Calculated properties

AgP2 in P2_1/c; evGW0@r2SCAN; calculated energy gap: 1.1 eV
ordered Sr0.5Ca0.5O in P4/mmm, at 6 GPa; PBEsol; average volume per atom: 15 A^3/atom
Mg3BN3 in P4/mmm; PET-OMat-S (machine-learned potential); average volume per atom: 11 A^3/atom [measured: Mg3BN3 (P63/mmc): volume 12.46 Å³/atom (diffraction)]
BaCaAg2Te2F2 in P4mm; r2SCAN-L; direction-averaged hole mass mh (harmonic mean): 0.548 m₀
Ti2Ta in Cmcm; r2SCAN+SOC; formation energy: 0.1 eV per atom
KNaC2N2 in Pmc2_1; r2SCAN; density: 0.998 g/cc; mean NN distance: 1.645 Å; a: 4.536 Å; lattice parameter b: 8.568 Å; cell length c: 9.775 Å; average nearest-neighbor distance around K (CN = 4): 2.820 Å
W2MoPd in P4/mmm; PBEsol; compression modulus: 283 GPa
Mg5S3SeTe in Imm2, at 1 GPa; r2SCAN0; calculated energy gap: 3.6 eV